Computed values

[PET-OMat-S (machine-learned potential)] In4PAs3 (#25): formation energy from the elements = -0.23 eV per atom
[rVV10] α-SnS (Pnma): formation energy from the elements = -0.62 eV per atom [expt.: formation enthalpy = -100 kJ/mol (298 K)]
[GGA-PBEsol] TaMoCo2 (Cmmm), Pd substituting for Co, 12.5% Pd: a = 5.357 angstrom, lattice constant b = 7.385 angstrom, unit-cell parameter c = 2.698 angstrom, average bond length at the dopant site (12 nearest neighbors) = 2.698 angstrom, change in average atomic volume = 2.236 %
[GGA-PBE] (001)-oriented monoclinic HfO2 surface, 10.3 Å thick film: ionisation energy = 7.12 eV
[LDA] WSeS (#12), neutral sulfur-on-selenium antisite (site 1 of 2), 24-atom simulation cell, with respect to the elemental phases (remark: doubtful: it includes the strain energy of another functional's geometry): E_form = -0.80 eV
[HSEsol] Ca2Ti2O5S (#38): theoretical band gap Eg = 3.09 eV
[GGA-PBE] Hf4CN3 (#221): a = 4.562 angstrom
[PET-OMat-S (machine-learned potential)] Ga3AlO6 (#8), indium replacing gallium (site 3 of 3), substituted fraction x = 1/9: ΔE_sub = 1.53 eV
[GGA-PBE] Rb2FBr (#127): ε∞ (isotropic average) = 2.398
[r²SCAN] (010)-oriented HfZrNbN3 surface (#44), 9.0 Å thick film: work function φ = 2.46 eV
[PBE+D3(BJ)] β-BiI: a = 14.47 angstrom, lattice constant b = 4.374 angstrom, unit-cell parameter c = 10.57 angstrom [expt.: a = 14.386, b = 4.43, c = 10.493 Å (on the paper's own axes)]
[GGA-PBEsol] pilsenite (Bi4Te3) (#166): formation energy from the elements = -0.16 eV per atom
[EAM (force field)] Cu2Al5 (P-1), (010) surface, 17.0 Å film (remark: doubtful): γ_surf = 1.25 J m-2
[GGA-PBE] Lu3TaO7 (#63): theoretical density = 9.783 g/cm³, mean NN distance = 2.071 angstrom, a = 10.38 angstrom, lattice constant b = 7.248 angstrom, unit-cell parameter c = 7.378 angstrom, average distance d_avg from Ta to the 6 nearest atoms = 1.974 angstrom
[PET-MAD-S 1.6 (machine-learned potential)] InGaNAs (#156): softest optical mode frequency at q = 0 (negative if unstable) = 77.86 cm^-1
[PET-OMat-S+D3(BJ) (machine-learned potential)] Ca2Ti2MnO8 (#12): transverse wave speed cT in a polycrystalline solid = 3.737 km/s, θD from the mean sound velocity = 542.5 K